DFT results

1. Li2Mg2SbBi (P4mm): PBEsol lowest Γ-point phonon frequency excluding acoustic modes (imaginary reported as negative) 58.48 cm-1
2. L12 TiPd3 (Pm-3m), [111] axis strained uniaxially by -1.5%: HSE06 (remark: without LO-TO splitting) highest phonon wavenumber at q = 0 (without LO–TO splitting) 227 cm-1
3. Pt-Ag compound PtAg5 (Cmmm): PBEsol volume per atom 16.3 Å³/atom
4. CaSbN (P21/m): PBEsol crystallographic density D_x 4.831 g/cc, average distance from each atom to its closest neighbor 2.141 Å, cell parameter a 4.876 Å, length of lattice vector b 4.323 Å, c-axis length 5.735 Å, lattice angle β of the conventional cell 90.83 deg
5. Ga5As4Sb (R3m): GFN1-xTB (tight binding) lowest Γ-point phonon frequency excluding acoustic modes (imaginary reported as negative) 24.66 cm-1
6. Nb-Ru-Mo compound NbRu2Mo3 (Amm2): PBEsol average DOS within approximately ±0.2 eV of the Fermi level 0.820 states/eV per atom, unscreened plasma energy averaged over polarisation directions 4.549 eV, directionally averaged resistivity–mean free path product 10.03 10⁻¹⁶ Ω m²
7. hexagonal titanium diboride: HISS volume per atom 8.3 Å³/atom; vs measured: volume 8.59 Å³/atom (diffraction)
8. Rb2MgCl2Br2 (I4/mmm): HISS (remark: without LO-TO splitting) highest phonon wavenumber at q = 0 (without LO–TO splitting) 250 cm-1
9. ruthenium nickel silicide (RuNi2Si3) (P4/mmm), lattice parameters set to RuNi2Ga3 values: HSE06 theoretical band gap 0.00 eV
10. Au2GeO3 (Cc): TASK m_e* 0.53 m₀
11. rubidium silver niobium oxide (Rb2AgNbO4) (I-42m), lattice parameters set to Rb2KNbO4 values: HSE06 theoretical minimum vertical band gap 3.552 eV
12. SrHfAu2 (P4/mmm): r2SCAN (remark: without LO-TO splitting) highest phonon wavenumber at q = 0 (without LO–TO splitting) 137 cm-1
13. magnesium lead tin sulfide (Mg2PbSnS4) (Pmm2): PBEsol formation energy from the elements -0.94 eV atom⁻¹
14. Nb4CN3 (Amm2): r2SCAN cell parameter a 2.978 Å, length of lattice vector b 5.729 Å, c-axis length 10.31 Å, crystallographic density D_x 8.031 g/cc, average distance from each atom to its closest neighbor 2.229 Å
15. Hf-Au-In-Ga compound Hf4Au4InGa3 (P-43m): HSE06 maximum zone-centre vibrational frequency of the computational cell 193.0 cm-1, formation energy referenced to the F-43m phases of HfAuIn and HfAuGa 9.506 meV/atom
16. Ti-Ru-Cu compound Ti2RuCu (Fm-3m): r2SCAN (remark: without LO-TO splitting) highest phonon wavenumber at q = 0 (without LO–TO splitting) 259 cm-1